crystal; symmetry; system; theory; volume [Å³/atom]; observed
WIr2Te6; No. 2; -; r2SCAN+rVV10; 25.1; -
NiBi2O5; No. 139; -; r2SCAN+U+rVV10; 11.9; -
Y3GdCOCl4; No. 156; -; r²SCAN; 23.2; -
RhBa3Se5; No. 12; -; r²SCAN; 30.7; -
orthorhombic silver indium selenide; -; -; r2SCAN+rVV10; 27.6; AgInSe2 (I-42d): volume 27.00 Å³/atom (diffraction)
ZnMn2SiS5; I4/mmm; -; r2SCAN+rVV10; 19.6; -
Cr2MnGe; I4/mmm; -; r²SCAN; 13.8; -
RuBaI6; No. 2; -; r²SCAN; 42.0; -
MnNiN2; No. 122; -; PBEsol; 9.5; -
AuPd3Ni2; No. 51; -; r²SCAN; 14.0; -
Sb2F5; No. 65; -; r2SCAN+rVV10; 20.9; -
WGe2; Pnma; -; r²SCAN; 15.7; -
IrAl2O6; No. 162; -; r²SCAN; 9.2; -
ZnY2SrO5; No. 130; -; r²SCAN; 13.1; -
WTa2O7; No. 4; -; r2SCAN+rVV10; 11.4; -
perovskite yttrium scandate; -; -; r²SCAN; 12.2; -
Zn2N; No. 166; -; r²SCAN; 14.8; -
Nb4SiC3 MAX phase; -; -; r²SCAN; 12.6; -
NbBi2Sb; Cm; -; r2SCAN+rVV10; 29.4; -
TcCoO3; No. 155; -; r²SCAN; 10.6; -
TiGe2O6; No. 15; -; r²SCAN; 12.9; -
AlHf6P2; No. 174; -; r2SCAN+rVV10; 18.4; -
MgFeGeVO6; P1; -; r2SCAN+U; 10.1; -
WGa9; Cm; -; r²SCAN; 19.4; -
Mg2La2LiGe3; No. 12; spin-unpolarized; r²SCAN; 23.5; -
CaSr3H6F2; No. 216; -; r²SCAN; 15.7; -
W3Co2Al; P4/mmm; -; r²SCAN; 13.6; -
Co3CuO4; No. 115; -; r2SCAN+U; 11.6; -
Fe2CuAuP2; Cm; -; r2SCAN+rVV10; 12.4; -
lithium nickel oxide; No. 12; -; r2SCAN+U; 8.2; -
TiPb2O6; No. 60; -; r²SCAN; 12.4; -
FeMnBiSr3Sb2O12; No. 9; -; r²SCAN; 13.0; -